crystal	space group	system	functional	remark	result	experimental value
nickel monoaluminide	R-3m, no. 166	-	AM05	-	D(E) averaged from about 0.2 eV below to about 0.2 eV above E_F 0.396 states/eV per atom; average Fermi velocity 6.352 10⁵ m/s	-
WMoSe4	P-3m1	-1% uniaxial strain along [11-20]	GFN1-xTB (tight binding)	-	calculated lowest direct band-gap energy E_dir 1.268 eV	unstrained WMoSe4 (alloy, P63/mmc): smallest direct gap = 1.56 eV (optical absorption at room temperature)
HfPtS2Te2	-	two-dimensional (2D) nanosheet	optB86b-vdW	-	D(E) averaged from about 0.2 eV below to about 0.2 eV above E_F 0.299 states/eV per atom	-
Cd2V2O7	C2/m	-	r2SCAN	-	distance from oxygen to the closest atom in its first coordination shell 1.702 Å; longest O–X distance (X = first-shell neighbor) 1.762 Å	-
Y2Sc2InN5	C2/m, no. 12	-	r2SCAN	-	harmonic average of the effective mass of holes over crystal directions 0.584 m_e	-
GaAlAsSb	R3m, no. 160	uniaxial strain ∥ [0001]: +2%	PBEsol	-	ΔE vs. the undeformed cell 3.355 meV atom⁻¹; uniaxial stress (+ tensile, − compressive) 2.139 GPa	-
tin monoxide	-	two-dimensional (2D) nanosheet, uniaxial strain of +2% in the sheet plane, transverse to the shortest primitive vector	rSCAN	doubtful: it relaxed to a cell whose proportions differ from the given one's by over 8%	CBM depth below vacuum 2.81 eV	-
Co2PtSi6	P-3m1, no. 164	-	SevenNet-0 (machine-learned potential)	-	wavenumber of the lowest-lying optical phonon at the Brillouin zone centre (negative if imaginary) 43.21 cm-1	-
LiAlSn2O6	R3, no. 146	-	SevenNet-l3i5 (machine-learned potential)	-	VRH shear modulus G 77.06 GPa; E_Hill 195.9 GPa; elastic modulus C11 267.6 GPa; elastic modulus C12 107.7 GPa; elastic modulus C13 74.48 GPa; elastic modulus C33 241.7 GPa	-
Co3Ni2Si10	C2/m, no. 12	-2.4% isotropic strain within the (001) plane	GFN1-xTB (tight binding)	-	ΔE vs. the undeformed cell 6.872 meV atom⁻¹; avg. in-plane stress (+ = tension) -2.916 GPa	-
germanium	-	-	GFN1-xTB (tight binding)	without LO-TO splitting	highest Γ-point phonon frequency 227 cm-1	highest zone-centre phonon = 301 cm⁻¹ (diamond type, Raman scattering)
ScInGa2O6	R3, no. 146	at 12 gigapascals	AM05	-	calculated energy gap 3.21 eV	-